## Ta₇NbC₈ (C2/m)
PBEsol results
density of states within about 0.4 eV of the Fermi level: 0.314 states/eV per atom

## Si₃GeO₈ (C2)
MACE-MPA-0 (machine-learned potential) results
volume: 16 Å³/atom

## HfNi₂Si₂ (I4/mmm)
r²SCAN results
density of states within about 0.2 eV of the Fermi level: 0.491 states/eV per atom

## In₃Ga₄AlP₈ (Pm), neutral In-on-Ga antisite defect (site 2 of 4), 32-atom simulation cell
r²SCAN results
calculated widest gap near the Fermi level: 1.501 eV
calculated gap between filled and empty levels: 1.501 eV

## TiWO₅ (Pmn2₁)
PBE results
lattice constant a: 3.802 Å
lattice constant b: 3.940 Å
lattice constant c: 12.65 Å
density: 5.462 g/cm³
mean distance to the nearest neighbour: 1.807 Å
shortest distance between two atoms: 1.687 Å

## HfO2 (Pca21), (100) surface, 10.5 Å film
r²SCAN results
ionization energy: 7.4 eV

## B2O3 (R-3c), sheet, 4 layers
r²SCAN+rVV10 results
cleavage energy: 0.3 J/m2

## MgAl3 (Cmmm), Pb substituting for Al (next to 8 Al and 4 Mg), 1 in 24
PBE results
density of states within about 0.4 eV of the Fermi level: 0.350 states/eV per atom

## PbHgTe2 (R3m), sheet, 2 layers
optB86b-vdW results
mean electron effective mass: 0.05 m_e

## MgGeO₃ (C2/m), (100)-oriented surface, 16.0 Å thick
PBEsol results
ionization energy: 6.6 eV

## TiAl3-type Pd₃In (I4/mmm), (100)-oriented surface, 4.1 Å thick
PBE results
work function: 4.7 eV

## Ti₂Mo₂CN (I4̄m2)
LDA results
remark: doubtful: it includes the strain energy of another functional's geometry
formation energy: -0.8 eV/atom

## Mg3ZnSe2S2 (P4/mmm)
PBEsol results
volume: 18 Å³/atom

## NbPSe (Immm), (001) surface, 18.6 Å film
r²SCAN results
work function: 5.2 eV

## L10 CoNi (P4/mmm), Fe replacing Ni, 25% Fe doping
PBEsol results
density of states within about 0.4 eV of the Fermi level: 1.100 states/eV per atom
spin polarisation near the Fermi level: -60.39 %
net spin moment of the cell: 10.92 μB
largest spin moment on one atom: 2.524 μB

## Ga4AlBi5 (Imm2), (100) surface, 6.7 Å film
PET-OMat-S (machine-learned potential) results
surface energy: 0.3 J/m2

## NaNCO (R3m), (11-20) surface, 3.5 Å film
HSE06@PBE results
calculated smallest direct gap: 6.324 eV

## Cd₃SeTe₂ (I4̄m2), (100)-oriented surface, 4.5 Å thick
PBE+D3(BJ) results
remark: doubtful: it includes the strain energy of another functional's geometry
surface energy: 0.3 J/m2

## FeNbO₄ (Cmmm), (100)-oriented surface, 13.0 Å thick
PBEsol results
remark: not the ground state
density of states within about 0.2 eV of the Fermi level: 0.467 states/eV per atom
spin polarisation near the Fermi level: -57.87 %
largest spin moment on one atom: 3.795 μB

## α-SrSi₂, (001)-oriented surface, 6.5 Å thick
HSE06 results
remark: doubtful
work function: 3.5 eV

## Co₅Pt (P2/m), (001)-oriented surface, 6.1 Å thick
PBEsol results
mean distance to the nearest neighbour: 2.467 Å
distance between the film's outermost nuclei: 4.168 Å
shortest distance between two atoms: 2.450 Å

## SnGeSTe (Cm), (010) surface, 6.3 Å film
PBE results
mean distance to the nearest neighbour: 2.600 Å
distance between the film's outermost nuclei: 4.302 Å
shortest distance between two atoms: 2.207 Å

## LaAuAl₃ (I4mm), (100)-oriented surface, 4.4 Å thick
PBE results
density of states within about 0.2 eV of the Fermi level: 0.607 states/eV per atom

## ScBi₂FeO₆ (R3), neutral Bi vacancy (site 1 of 2), 30-atom simulation cell
PBE results
mean outward shift of the defect site's first shell of neighbours: 0.203 Å
largest shift of a host atom: 0.288 Å

## MgCd₄ZnSe₆ (Pm), Sb replacing Se (site 2 of 6), substituted fraction x = 1/12
LDA results
substitution energy: 2.1 eV

## MgCdSSe (P3m1), (112̄0)-oriented surface, 6.3 Å thick
HSE06@PBE results
ionization energy: 6.8 eV

## scheelite-type PbMoO₄
PBEsol results
volume: 15 Å³/atom
experiment: volume = 14.90 Å³/atom (diffraction)

## VTaO₄ (Cmmm), (100)-oriented surface, 13.2 Å thick
LDA results
density of states within about 0.2 eV of the Fermi level: 0.433 states/eV per atom
spin polarisation near the Fermi level: 66.39 %
largest spin moment on one atom: 1.870 μB

## PbSi₂Ge₃ (I4̄m2)
PBE results
elastic constant C44: 40.97 GPa

## matlockite (PbFCl) (P4/nmm), neutral Pb vacancy, 24-atom cell
HSE06@PBE results
calculated widest gap near the Fermi level: 3.534 eV
experiment: undoped PbFCl (P4/nmm): band gap = 5.2 eV (single crystal, reflection spectroscopy)

## GeSiCSn (P3m1), (112̄0)-oriented surface, 7.4 Å thick
rev-vdW-DF2 results
electron affinity: 4.5 eV

## TaGeSi (P3₂12), (0001)-oriented surface, 8.9 Å thick
PBEsol results
surface energy: 2.3 J/m2